Calculated properties

Formula, Space group, System, expt., Functional, Remark, Result
bismuth oxyselenide, "I4/mmm, tetragonal", -, "formation enthalpy = -438 kJ/mol (give or take 0.035, at 298 K, from decomposition pressures)", LDA, -, E_f -1.0 eV per atom
FePt2Ni, "P4/mmm, tetragonal", "+2.4% uniaxial strain along [001], other dimensions held", -, EAM (force field), -, strain-induced change in total energy 4.903 meV per atom; uniaxial stress σ (positive in tension) 5.147 GPa
lutetium niobate, "Pmc2_1, orthorhombic", -, -, HSE06@PBE, -, calculated direct band gap 5.279 eV
MnCo4Ni3, "P-4m2, tetragonal", "+2% uniaxial strain along [001], other dimensions held", -, MEAM (force field), -, strain-induced change in total energy 3.521 meV per atom; uniaxial stress σ (positive in tension) 4.983 GPa
Li2ZnOSe, "P4/mmm, tetragonal", -, -, PBE, doubtful: the gap is so narrow that the bands may be inverted, effective mass of electrons 0.18 m_e
InLiO, "P4/mmm, tetragonal", +0.5% biaxial strain in the (001) plane, -, LDA, without LO-TO splitting, highest Γ-point phonon frequency 386 cm⁻¹
Ca2Mg2Fe6O13, "Pm, monoclinic", -, -, PBE+U, -, highest spin magnetic moment among all atomic sites 4.260 Bohr magnetons
Na3CoO3, I-43m, -2.25% uniaxial strain along [001], -, PBE, doubtful, directional harmonic mean hole mass ⟨1/m_h*⟩⁻¹ 2.428 m_e
ordered Sn0.5Ge0.5, "P3m1, trigonal", +2.4% biaxial strain in the (0001) plane, -, r²SCAN, -, density of states N(E) averaged over approximately E_F ± 0.2 eV 0.081 states/eV per atom
CuAu-ordered InGaSb2, P-4m2, +0.5% biaxial strain in the (001) plane, -, PBE, -, average volume per atom 34 Å3/atom
Sn2Ge5C, "P3m1, trigonal", -, -, PET-OMat-S (machine-learned potential), without LO-TO splitting, highest Γ-point phonon frequency 509 cm⁻¹
FeCoAgPb, "F-43m, cubic", -, -, PBEsol, doubtful, density of states N(E) averaged over approximately E_F ± 0.2 eV 0.648 states/eV per atom; spin polarisation near the Fermi level -47.27 %
ordered InSe0.5S0.5, "P2/m, monoclinic", -, -, PBE+D3, doubtful: it includes the strain energy of another functional's geometry, ΔE vs. P21/m order -0.628 meV per atom
CrMoN2, "P-3m1, trigonal", -, -, revTPSS, -, density of states N(E) averaged over approximately E_F ± 0.2 eV 0.637 states/eV per atom; average band velocity magnitude at E_F 4.572 10⁵ m/s
Li8PbO6, R-3, -, volume = 9.24 Å³/atom (diffraction), PBE, -, average volume per atom 10 Å3/atom
ordered Hf0.5Ti0.5Se2, -, free-standing 2D crystal, -, r²SCAN, -, E_vac − E_VBM 5.6 eV